First-principles data

crystal  space group  case  theory  remark  result  lab value
Fe4 Ge1 Si1 Zr1  Cmmm, orthorhombic  -  r²SCAN  doubtful  formation energy -0.31 eV per atom  -
Ir2 La1 O2 P2 Y1  P4mm, tetragonal  Se_P center (site 1 of 2), substituted fraction x = 1/8  r2SCAN+SOC  -  density of states within about 0.4 eV of the Fermi energy 0.227 states/eV per atom  -
Cu2 Ni1 Pd3 Sn2  Pmmm, orthorhombic  -  HSE06  -  density of states within about 0.4 eV of the Fermi energy 0.369 states/eV per atom; formation energy referenced to the Pmmm phases of Pd₂CuSn and Ni₂CuSn 10.54 meV/atom  -
ordered CdS₀.₂₅Se₀.₅Te₀.₂₅  I4̄2m, tetragonal  -  r2SCAN+D4  -  CBM effective mass 0.10 m_e  -
Cd1 Fr2 Se2  Ibam, orthorhombic  V_Se[0] center, supercell size: 30 atoms, reference: pure elements  PBEsol  -  defect formation enthalpy ΔHf 2.64 eV  -
Bi1 Br1 Mn1 Se2  -  film, in (001) orientation,, ca. 13 Å thick, outermost bismuth exchanged for indium  PBEsol  -  average nearest-neighbor distance 2.617 Å; thickness between the outermost atoms 10.86 Å; nearest-neighbor distance between a substituted site and the rest of the film 2.685 Å  -
Ba1 Mg1 O2  Pnma, orthorhombic  -  r²SCAN  -  CBM effective mass 0.56 m_e  -
Br6 Cd2 Sn1  C2/m, monoclinic  two-dimensional structure, 1 layer thick  optB86b-vdW  -  E_vac − E_VBM 6.51 eV  -
C1 Cs1  Pnma, orthorhombic  -  HSE06  -  lattice constant a 9.659 Å; unit-cell parameter b 5.035 Å; cell parameter along the c axis 10.47 Å  a = 9.545, b = 5.001, c = 10.374 Å (on the paper's own axes)
tetragonal YOCl  P4/nmm, tetragonal  Liᵢ[0] center, supercell size: 24 atoms, reference: pure elements  LDA  doubtful: it includes the strain energy of another functional's geometry  defect formation enthalpy ΔHf 1.81 eV  -
wolframite-type MgMoO₄  -  Cd_Mo center, substituted fraction x = 1/4  HSE06  -  calculated largest eigenvalue gap in the neighborhood of the Fermi level 2.123 eV; calculated HOMO-LUMO gap 2.123 eV; net μ_spin per cell 4 μ_B; largest single-site spin moment (m_max) 0.868 μ_B  MgMoO4 (C2/m): optical gap = 4.97 eV (the energy at which the edge's Urbach tails converge, from 100 to 500 K, by optical absorption, on a single crystal)
FePd7  Fm-3m  neutral N interstitial, 32-atom cell, Fe-rich  r²SCAN  -  defect formation enthalpy ΔHf 1.66 eV  -
Ge1 Ni3  I4/mmm, tetragonal  (100) slab, 3.6 Å thick film  PBEsol  -  specific surface energy 2.16 J m-2  -
K1 Rh1 Te2  R3m, rhombohedral  -  MVS  -  calculated VBM–CBM gap 0.80 eV  -
L12 Pt₃Sn  -  Lu_Sn center, substituted fraction x = 1/8  r²SCAN  -  substitution energy E_sub -2.94 eV  -
ordered InSe₀.₇₅S₀.₂₅  -  V_Se[0] center (site 3 of 6) in a sheet, calculated in a cell of 32 atoms  r²SCAN  doubtful  electron affinity χ 4.85 eV  -
ordered Hf₀.₅Ti₀.₅Si₂  F222, orthorhombic  V_Hf[0] center, calculated in a cell of 36 atoms  r²SCAN  -  density of states within about 0.4 eV of the Fermi energy 0.380 states/eV per atom  -
Co1 P1 S1  P2₁/c, monoclinic  (010) slab, 13.4 Å thick film  HISS  -  calculated smallest direct gap 1.404 eV  -
Mg1 Sc1 Zr2  P4mm, tetragonal  (110) slab, 4.5 Å thick film  r2SCAN+SOC  -  density of states within about 0.2 eV of the Fermi energy 1.234 states/eV per atom  -
Al2 Ni1 Pt1 Ti2  P6̄m2, hexagonal  -  MACE-MPA-0 (machine-learned potential)  -  modulus of rigidity (Hill average) 52.30 GPa; isotropic Young's modulus in the Voigt–Reuss–Hill (VRH) scheme 139.6 GPa; elastic modulus C11 291.6 GPa; elastic modulus C12 138.0 GPa; elastic modulus C13 93.18 GPa; elastic modulus C33 144.2 GPa  -
Cs1 K2 Li3 O12 Se3  Imm2, orthorhombic  -  HSE06  doubtful: the cell and its end members may not have kept one structure  formation energy referenced to the F4̄3m phases of CsLiSeO₄ and KLiSeO₄ -2.112 meV/atom  -
ordered Ta₀.₇₅Nb₀.₂₅S₂  R3̄m, rhombohedral  -  rVV10  -  K0 47 GPa  -
rhombohedral GeTe  -  vanadium on the Ge site, substituted fraction x = 1/16  PBEsol  -  calculated HOMO-LUMO gap 0.142 eV; calculated largest eigenvalue gap in the neighborhood of the Fermi level 0.284 eV  undoped GeTe (R3m): optical gap = 0.8 eV (crystalline, approximate absorption edge, probably Burstein-shifted above the true gap)
Cu2 Pd1 Sn4  R3̄m, rhombohedral  -  r²SCAN  -  density of states within about 0.2 eV of the Fermi energy 0.350 states/eV per atom  -